{"compound": "Sn₃Sr₂BaO₉", "space_group": "P4/mmm, no. 123", "system": "under uniaxial strain of +2.4% in the [110] direction, other dimensions fixed", "method": "HSE06@PBE", "calculated Eg [eV]": 2.54}
{"compound": "NiYGe", "space_group": "Pnma, no. 62", "method": "DFT (PBE)", "cell length a [Å]": 6.929, "unit-cell parameter b [Å]": 4.234, "lattice parameter c [Å]": 7.278, "experimental value": "a = 6.9, b = 4.203, c = 7.287 Å (Guinier powder X-ray diffraction, on the paper's own axes)"}
{"compound": "Ge2SiN4", "space_group": "Cc", "system": "-3% uniaxial strain along [010]", "method": "r2SCAN meta-GGA", "remark": "without LO-TO splitting", "highest optical phonon frequency at Γ [cm⁻¹]": 929}
{"compound": "antiperovskite ZnCo₃N", "method": "PET-OMat-S (machine-learned potential)", "formation energy from the elements [eV per atom]": -0.13}
{"compound": "Al₄Ni₂TaTi", "space_group": "Pmm2, no. 25", "system": "[001], [010] shear strain component = +0.75%", "method": "DFT (PBEsol)", "⟨dNN⟩ [Å]": 2.545, "shortest Al–X distance (X in the first shell) [Å]": 2.437, "distance from aluminum to the furthest atom in its first coordination sphere [Å]": 3.188}
{"compound": "Ga3SbAs2", "space_group": "P3m1", "method": "WC", "V/N [A^3/atom]": 24.9}
{"compound": "AlB₅As₆", "space_group": "P6̄m2, no. 187", "method": "PBE+D3(BJ)", "bulk modulus B0 [GPa]": 57}
{"compound": "NbTiSr₂O₆", "space_group": "I4/m, no. 87", "system": "ε_biax = +1.5% in the (001) plane", "method": "AM05", "remark": "doubtful", "V/N [A^3/atom]": 12.7}
{"compound": "Mo₂VSc", "space_group": "P2/m, no. 10", "system": "ε_biax = -1.5% in the (010) plane", "method": "DFT-LDA", "density of states within about 0.2 eV of the Fermi energy [states/eV per atom]": 1.050, "mean Fermi speed [10⁵ m/s]": 3.747}
{"compound": "β-germanium nitride", "system": "ε_[0001] = +1%, uniaxial", "method": "DFT (PBE)", "average lateral strain [%]": -0.196}
{"compound": "AsSbSeTe₂", "space_group": "R3m, no. 160", "method": "PBE+D3(BJ)", "remark": "doubtful: the gap is so narrow that the bands may be inverted", "CBM effective mass [m_e]": 0.11}
{"compound": "Al₂B₃N₃P₂", "space_group": "Cm, no. 8", "system": "pressurized to 5 GPa", "method": "r2SCAN meta-GGA", "V/N [A^3/atom]": 9.9}
{"compound": "SnTi₂BaO₆", "space_group": "Fm3̄m, no. 225", "method": "DFT (PBEsol)", "bulk modulus B0 [GPa]": 185}
{"compound": "tantalum pentoxide", "space_group": "Cmmm, no. 65", "system": "input structure: Cmmm, No. 65", "method": "GW (G0W0 from PBE)", "calculated direct gap Eg,dir [eV]": 4.097, "experimental value": "Ta2O5 (Amm2): band gap 4.0 eV (powder, diffuse reflectance)"}
{"compound": "half-Heusler NiHfSi", "system": "ε_biax = +3% in the (001) plane", "method": "DFT (PBEsol)", "mass per unit volume [g cm⁻³]": 9.047, "⟨dNN⟩ [Å]": 2.511, "shortest Hf–X distance (X in the first shell) [Å]": 2.511, "distance from hafnium to the furthest atom in its first coordination sphere [Å]": 2.511, "strain perpendicular to the (001) plane [%]": -1.929}
{"compound": "ordered Ca₀.₇₅Sr₀.₂₅", "space_group": "P6₃/mmc, no. 194", "system": "lattice parameters set to Ba₃Sr values", "method": "DFT (PBEsol)", "remark": "doubtful", "density of states within about 0.2 eV of the Fermi energy [states/eV per atom]": 1.255}
{"compound": "ordered GaP₀.₅Sb₀.₂₅As₀.₂₅", "space_group": "Cm, no. 8", "system": "ε_biax = -1.2% in the (001) plane", "method": "GFN1-xTB (tight binding)", "ΔE vs. the undeformed cell [meV per atom]": 2.440, "average of the two in-plane principal stresses (tension taken as positive) [GPa]": -1.357}
{"compound": "ordered Ta₁.₅Nb₁.₅CN₂", "space_group": "Cm, no. 8", "system": "ε_biax = -1% in the (001) plane", "method": "PET-OMat-S (machine-learned potential)", "V/N [A^3/atom]": 10.8}
{"compound": "ordered GaSe₀.₂₅S₀.₇₅", "system": "two-dimensional (2D) nanosheet", "method": "DFT (PBEsol)", "CBM effective mass [m_e]": 0.20}
{"compound": "ordered Mg₀.₃₇₅Zn₀.₆₂₅O", "space_group": "Pm, no. 6", "system": "ε_[001] = -1%, uniaxial", "method": "DFT (PBE)", "CBM effective mass [m_e]": 0.24}
{"compound": "rock-salt lanthanum monosulfide", "method": "DFT (PBEsol)", "elastic stiffness c44 [GPa]": 23.13, "Poisson's ratio νH in the Hill approximation": 0.293, "aggregate compressional wave velocity VP [km s⁻¹]": 5.051, "transverse acoustic velocity vT in polycrystalline form [km s⁻¹]": 2.731, "Debye temperature from elastic constants [K]": 312.7, "experimental value": "Debye temperature 276 K (NaCl type, calorimetric, from specific heat at helium temperatures)"}
{"compound": "PbSn₂Si", "space_group": "P3m1, no. 156", "method": "LAK", "density of states within about 0.2 eV of the Fermi energy [states/eV per atom]": 0.159, "mean Fermi speed [10⁵ m/s]": 4.123}
{"compound": "TlSe-type thallium indium disulfide", "space_group": "I4/mcm, no. 140", "system": "[001], [100] shear strain component = +3%", "method": "r2SCAN meta-GGA", "⟨dNN⟩ [Å]": 2.700, "shortest S–X distance (X in the first shell) [Å]": 2.495, "distance from sulfur to the furthest atom in its first coordination sphere [Å]": 2.502}
{"compound": "barium sulfide", "space_group": "P6₃/mmc, no. 194", "method": "r2SCAN meta-GGA", "frequency of the lowest Γ-point optical mode (negative values denote imaginary frequencies) [cm⁻¹]": 50.49}